{"formula": "B2CsNbO6", "sg": "Pmn2_1", "xc": "r2SCAN, of the electrons alone, at long wavelengths", "birefringence": 0.054, "refractive index": 1.814}
{"formula": "K4O12SrU3", "sg": "Im-3m", "xc": "r2SCAN+rVV10", "energy of formation [eV/atom]": -3.06}
{"formula": "AlSiS3", "sg": "C2/m", "xc": "r2SCAN+rVV10, averaged at 300 K", "mean hole mass [mₑ]": 1.09}
{"formula": "Ni3Sn", "sg": "P6_3/mmc", "xc": "DFT (r2SCAN)", "volume [Å³/atom]": 12.5, "experiment": "volume = 12.89 Å³/atom (diffraction)"}